Computed values

## LuAl3O6 (space group R3)
mBEEF results
mean atomic volume: 9.5 Å^3/atom

## triclinic BeCdGeS3O (space group P1, No. 1)
SCAN0 results
mean atomic volume: 18.5 Å^3/atom

## trigonal CdHgZn4Te6 (space group P3m1, No. 156)
r²SCAN-L results
mean atomic volume: 31.2 Å^3/atom

## double perovskite Sr2CrSbO6 (space group C2/m, No. 12)
HISS results
mean atomic volume: 12.0 Å^3/atom

## epsilon-TaN (space group P-62m, No. 189), pressure: 6 GPa
HISS results
mean atomic volume: 11.0 Å^3/atom
experimental value: TaN (P-62m) at ambient pressure: volume 11.34 Å³/atom (diffraction)

## monoclinic SiO2 (space group P2_1/c, No. 14), ε_biax = -2.4% in the (001) plane
non-SCC DFTB (tight binding) results
mean atomic volume: 12.8 Å^3/atom
experimental value: unstrained SiO2 (P3221): volume 12.56 Å³/atom (diffraction)

## La2BiO2 (space group I4/mmm)
GGA-PBEsol results
mean atomic volume: 22.9 Å^3/atom

## triclinic NaZnCdAlSe3S (space group P1, No. 1)
HSE results
mean atomic volume: 25.3 Å^3/atom

## trigonal La3Zr2N4 (space group P-3m1, No. 164)
LAK results
mean atomic volume: 17.9 Å^3/atom

## Mg3NSb (space group Pm-3m)
r²SCAN results
mean atomic volume: 16.3 Å^3/atom

## TaMo5 (space group Cmmm), at 10 GPa
PET-OMat-S (machine-learned potential) results
mean atomic volume: 15.5 Å^3/atom

## orthorhombic CdBe2STe2 (space group C222, No. 21)
HSE results
mean atomic volume: 21.1 Å^3/atom

## rhombohedral MgBe3S2Te2 (space group R3m, No. 160)
GGA-PBEsol results
mean atomic volume: 20.2 Å^3/atom

## half-Heusler HfPtGe (space group F-43m), at 10 GPa
r²SCAN results
mean atomic volume: 18.2 Å^3/atom

## GaAs (space group P63/mmc)
N12 results
mean atomic volume: 18.3 Å^3/atom
experimental value: GaAs (F-43m): volume 22.59 Å³/atom (diffraction)

## BaSrNb2O6 (space group Fm-3m)
TM results
mean atomic volume: 13.5 Å^3/atom

## orthorhombic ordered Ba0.5Sr0.5PbO3 (space group Imm2, No. 44)
HSE results
mean atomic volume: 15.1 Å^3/atom

## tetragonal In5N2As3 (space group I-4m2, No. 119)
r²SCAN-L results
mean atomic volume: 22.7 Å^3/atom

## trigonal Mg2Y2LuIn (space group P-3m1, No. 164), ε_biax = -1.5% in the (0001) plane
BLYP results
mean atomic volume: 26.6 Å^3/atom

## tetragonal MgZrN2 (space group I4_1/amd, No. 141), ε_biax = -2% in the (001) plane
AM05 results
mean atomic volume: 11.0 Å^3/atom

## SrScPt2Zn (space group F222)
HSE results
mean atomic volume: 21.5 Å^3/atom

## cubic Ru4AlGe3 (space group Im-3m, No. 229)
PET-OMAD-S (machine-learned potential) results
mean atomic volume: 13.3 Å^3/atom

## trigonal ordered Sn0.5Ge1.5C (space group P3m1, No. 156), ε_biax = -1.6% in the (0001) plane
OFR2 results
mean atomic volume: 16.5 Å^3/atom

## tetragonal Pd3Au (space group I4/mmm, No. 139), pressure: 2 GPa
MS1 results
mean atomic volume: 15.0 Å^3/atom

## rhombohedral ordered In0.4Ga0.6N (space group R3m, No. 160)
GFN1-xTB (tight binding) results
mean atomic volume: 14.5 Å^3/atom

## monoclinic Pt2AgAu (space group P2/m, No. 10)
SOGGA results
mean atomic volume: 15.5 Å^3/atom

## tetragonal InSc3Ag2 (space group P4/mmm, No. 123)
GGA-PBEsol results
mean atomic volume: 20.1 Å^3/atom

## SrWO4 (space group Cmc21)
GGA-PBEsol results
mean atomic volume: 13.4 Å^3/atom

## Ga5B3P8 (space group R3m)
r²SCAN results
mean atomic volume: 17.0 Å^3/atom

## Cd3HgS3Te (space group P3m1)
HISS results
mean atomic volume: 27.4 Å^3/atom

## baddeleyite-type HfO2, pressure: 4 GPa
r²SCAN results
mean atomic volume: 11.1 Å^3/atom
experimental value: HfO2 (P21/c) at ambient pressure: volume 11.53 Å³/atom (diffraction)

## tetragonal SrAl4 (space group I4/mmm, No. 139)
LDA results
mean atomic volume: 21.2 Å^3/atom